Calculated properties

Calculations on B1 Fe1 (Cmcm) with DFT-PBEsol yield a volume of 7.8 Å³ per atom. As measured, B1 Fe1 (Pnma) has a volume of 8.23 Å³/atom (300 K, diffraction).

Calculations on As2 Ga3 P1 (P3m1) with DFT-PBE yield a volume of 22.8 Å³ per atom.